Calculated properties

crystal; space group; case; theory; result; experimental value
HfZrN2; P4/nmm; -; r2SCAN+rVV10; calculated band gap 0.00 eV; -
TaTiRh6; Fm-3m; -; DFT (PBEsol); volume 14.0 Å³ per atom; -
sodium indium selenide (NaInSe2); R-3m, No. 166; under an applied pressure of 4 GPa; PBEsol on HSE06 bands with spin–orbit coupling; "electron mobility at 300 K (mean over directions) 105.4 cm²/(V s); electron mobility at 300 K (in the basal plane) 112.0 cm²/(V s); electron mobility at 300 K (along c) 92.18 cm²/(V s); hole mobility at 300 K (mean over directions) 16.47 cm²/(V s); hole mobility at 300 K (in the basal plane) 22.31 cm²/(V s); hole mobility at 300 K (along c) 4.787 cm²/(V s)"; -
BN; F-43m; -1% biaxial strain in the (111) plane; r2SCAN meta-GGA; volume 5.8 Å³ per atom; unstrained BN (F-43m): volume = 5.91 Å³/atom (diffraction)